DFT results

Task: estimate the r²SCAN+rVV10 result for C26H26Br2O2P2 in P-1.
Answer: shortest H–O bond length 1.03 Å, shortest C–H bond length 1.08 Å, smallest carbon–carbon separation d_min 1.39 Å, shortest P–O bond length 1.56 Å and shortest H–Br bond length 1.98 Å

Q: What does r²SCAN give for the scandium nickel boride Sc2Ni6B in Fm-3m?
A: The formation energy per atom is -0.49 eV/atom.

Q: What does r²SCAN give for the Pd-Pt-Ga compound Pd6PtGa2 in Fmmm?
A: The density of states at the Fermi level with spin-orbit coupling is 0.46 per eV per atom.

Task: estimate the HSE result for the calcium rhenium hydride Ca3ReH7 in P63/mmc.
Answer: calculated electronic band gap 2.36 eV

Task: estimate the r²SCAN result for Ba2CuTeO6 in C2/m.
Answer: volume 14.2 Å3/atom
In the lab, Ba2CuTeO6 (I4/m) shows a volume of 13.50 Å³/atom (diffraction).

Q: What does r²SCAN give for the U-Pt-Al compound UPtAl in P-62m?
A: The ρλ along the worst axis is 58.5 ×10⁻¹⁶ Ω m².

Task: estimate the r²SCAN result for the Ba-Rh-Cu compound Ba2Rh2Cu in Immm.
Answer: volume 23.8 Å3/atom

Task: estimate the r²SCAN result for Ag2MnCr2S6 in C2/m.
Answer: average spin moment per Mn atom including induced moments 3 μ_B and average spin moment per Cr atom including induced moments 3 μ_B